Computed values

According to PBEsol, ordered Ba0.5Sr0.5ZrO3 (P4/mmm) has an a of 4.162 Å, a lattice parameter c of 8.323 Å, a mass per unit volume of 5.798 g/cm3 and a ⟨dNN⟩ of 2.244 Å. At the PBE+U level, double perovskite Ba2MnMoO6 shows a largest atomic spin magnetic moment of 4.580 μB. Experimentally, Ba2MnMoO6 (Fm-3m) has an ordered moment of 4.04 μB (cubic rock-salt-ordered double perovskite, powder, for Mn, neutron diffraction). According to CHGNet 0.3.0 (machine-learned potential), Si2CGe (Cm) (-1% equibiaxial strain in (001)) (remark: doubtful: it relaxed to a cell whose proportions differ from the given one's by over 8%) has a strain energy per atom of 1.645 meV/atom and a half-trace of the in-plane stress tensor (compression negative) of -1.633 GPa. According to PBE, NBT (P4mm) (remark: doubtful) has a harmonic average of the effective mass of holes over crystal directions of 1.546 mₑ. At the PET-MAD-S 1.6 (machine-learned potential) level, Co3NiSi8 (Pm-3m) (+0.8% [001] uniaxial strain) shows a strain energy per atom of 0.293 meV/atom and a σ_uniaxial (tensile > 0) of 1.001 GPa. At the AM05 level, B20 manganese silicide (P213) shows an electronic DOS in a window of about ±0.2 eV centered on the Fermi energy of 0.754 states/eV per atom, a spin polarisation near the Fermi level of -25.91 % and a largest atomic spin magnetic moment of 0.841 μB. In the lab, MnSi (P213) shows an ordered moment of 0.4 μB (cubic B20, for Mn, 0 K). According to HSE06@PBE, W2MoO9 (Cmmm) has a computed band gap Eg of 1.86 eV. At the PBE+D3(BJ) level, K3ClBr2 (P-6m2) (P-6m2 order with 19% unlike pairs) (remark: doubtful: it includes the strain energy of another functional's geometry) shows a formation energy from the elements of -1.99 eV atom⁻¹. According to r2SCAN+D3(BJ), HfPtS2Se2 (P3m1) (+2% [1-100] uniaxial strain) (remark: doubtful: the result may have an error that comes from the set-up or the analysis) has a CBM effective mass of 0.55 mₑ. According to GLLB-SC, a sheet of VReS4 (+1% biaxial strain in its plane) has a CBM effective mass of 0.50 mₑ. According to PBE, SbAlAs2 (P3m1) (lattice parameters set to GaAlAs2 values) has an electronic DOS in a window of about ±0.2 eV centered on the Fermi energy of 0.332 states/eV per atom and a mean magnitude of the group velocity on the Fermi surface of 7.053 10⁵ m/s. According to MACE-MPA-0 (machine-learned potential), LaTi2TaO8 (I-4m2) has a formation energy from the elements of -3.11 eV atom⁻¹. At the PBE level, FePb2TaO6 (Fm-3m) (remark: not the ground state) shows an a of 8.077 Å, a mass per unit volume of 9.418 g/cm3 and a ⟨dNN⟩ of 2.176 Å. According to MACE-MPA-0 (machine-learned potential), Sr3HfMoO7 (I4mm) has a lowest zone-centre optic mode frequency (negative when imaginary) of 31.83 cm-1. According to PBE, ordered CaW0.5Mo0.5O4 (C2) (remark: doubtful) has a CBM effective mass of 4.73 mₑ. At the PBE level, LiF2H (R-3m) (-1% equibiaxial strain in (0001)) shows an ε⊥ (normal to the (0001) plane) of 0.279 %.